{"formula": "ordered Sn₀.₅Ge₀.₅O₂", "sg": "Cmmm, no. 65", "xc": "revPBE", "atomic volume [A^3/atom]": 11.6}
{"formula": "Cs2AgInF6", "sg": "Fm-3m", "case": "on the lattice of Cs2NaInF6", "xc": "PBEsol", "lowest Γ-point phonon frequency excluding acoustic modes (imaginary reported as negative) [1/cm]": 56.01, "mean electronic dielectric constant ε∞": 2.810, "directionally averaged long-wavelength refractive index": 1.676, "signed birefringence (nε − nω)": 0.000}
{"formula": "Ti₂CS₂", "sg": "I4/mmm, no. 139", "case": "(001) biaxial strain, ε = -1%", "xc": "PBE+D3(BJ)", "energy difference ΔE with respect to the unstrained lattice [meV/atom]": 3.766, "average in-plane stress (tensile positive) [GPa]": -3.720}
{"formula": "Zr₃GeO₈", "sg": "P4̄3m, no. 215", "xc": "rigid-ion Morse (force field)", "atomic volume [A^3/atom]": 11.0, "expt.": "Zr3GeO8 (I-42m): volume = 10.91 Å³/atom (diffraction)"}
{"formula": "Nb3N2", "sg": "R-3m", "xc": "PET-MAD-S 1.6 (machine-learned potential)", "enthalpy of formation [eV atom⁻¹]": -1.01}
{"formula": "zinc-blende GaSb", "case": "in the GaBi lattice", "xc": "PET-MAD-S 1.6 (machine-learned potential)", "remark": "without LO-TO splitting", "highest Γ-point phonon frequency [1/cm]": 192, "expt.": "unstrained GaSb (zinc blende, F-43m): highest zone-centre phonon = 225.6 cm⁻¹ (Raman scattering)"}
{"formula": "ordered Sn₀.₅Si₀.₅O₂", "sg": "C222₁, no. 20", "case": "+0.8% [100] uniaxial strain", "xc": "SevenNet-l3i5 (machine-learned potential)", "atomic volume [A^3/atom]": 17.6}
{"formula": "ordered Ba₀.₅Sr₀.₅RuO₃", "sg": "P4/mmm, no. 123", "case": "-1% [110] uniaxial strain", "xc": "PBE", "average transverse strain [%]": 0.285}
{"formula": "Li3Sb", "sg": "Fm-3m", "case": "on the lattice of Li3Bi", "xc": "HSE06@PBE", "computed energy band gap [eV]": 1.15, "expt.": "unstrained Li3Sb (β, Fm-3m): band gap = 1.25 eV"}
{"formula": "MoV₃O₆", "sg": "R3, no. 146", "case": "+1.2% [0001] uniaxial strain", "xc": "PET-OMat-S (machine-learned potential)", "remark": "doubtful: it relaxed to a cell whose proportions differ from the given one's by over 8%", "atomic volume [A^3/atom]": 11.2}
{"formula": "hcp Mg", "sg": "P63/mmc", "xc": "PBEsol", "unit cell dimension a [Å]": 3.180, "c [Å]": 5.138, "volumetric mass density [g/cm^3]": 1.794, "average nearest-neighbor distance [Å]": 3.158, "shortest bond length from Mg to its first coordination sphere [Å]": 3.158, "longest Mg bond length in the first coordination shell [Å]": 3.180, "expt.": "a = 3.21 Å (hex), density = 1746 kg/m³ (293 K)"}
{"formula": "LiCsSO", "sg": "P3m1, no. 156", "case": "in the RbLiSO lattice", "xc": "PBE", "average nearest-neighbor distance [Å]": 2.113, "mean radius of the first coordination shell around the cesium site [Å]": 3.130}
{"formula": "Zn₅MgO₆", "sg": "P31m, no. 157", "case": "(101̄0) biaxial strain, ε = +2%", "xc": "rigid-ion Morse (force field)", "atomic volume [A^3/atom]": 11.9}
{"formula": "ZnMnCdS₃", "sg": "Imm2, no. 44", "xc": "PBEsol", "remark": "doubtful", "hole effective mass (harmonic mean over directions) [mₑ]": 2.425}
{"formula": "ordered Sn₀.₅Ge₀.₅BiSbTe₄", "sg": "P2, no. 3", "xc": "MACE-MPA-0 (machine-learned potential)", "enthalpy of formation [eV atom⁻¹]": -0.13}
{"formula": "VTaO₅", "sg": "P2₁/m, no. 11", "case": "(001) biaxial strain, ε = +1.2%", "xc": "PBEsol", "unit cell dimension a [Å]": 3.959, "cell parameter along the b axis [Å]": 3.768, "c [Å]": 12.26, "volumetric mass density [g/cm^3]": 5.662, "average nearest-neighbor distance [Å]": 1.794, "shortest bond length from V to its first coordination sphere [Å]": 1.587}